First-principles data

formula  symmetry  case  measured  theory  mean atomic volume [Å³ per atom]
Ta3NbO10  Cm  +1.5% biaxial strain in the (100) plane  -  PET-OMat-S (machine-learned potential)  14
orthorhombic GaMg2AgSe4  Pmn2_1, no. 31  +2.4% biaxial strain in the (010) plane  -  r²SCAN  26
trigonal Cd4Se3Te  P3m1, no. 156  -  -  PBEsol  30
hexagonal Nd2O3  -  -  Nd2O3 (P321): volume 15.35 Å³/atom (diffraction)  PBEsol  15